DFT results

WSSe (space group P3m1), sheet, 2 layers
functional: PBE+SOC
theoretical minimum direct band gap: 1.437 eV
experiment: WSSe (alloy, P63/mmc): optical gap = 1.77 eV (1 layer, micro-photoluminescence peak)